| Crystal | Space group | Theory | Computed energy band gap [eV] | expt. |
|---|---|---|---|---|
| W$_{3}$ReO$_{12}$ | No. 107 | PBEsol | 0.0 | - |
| beta-SrSi$_{2}$ | No. 141 | PBEsol+SOC | 0.0 | SrSi2 (P4132): band gap = 0.04 eV (infrared optical conductivity) |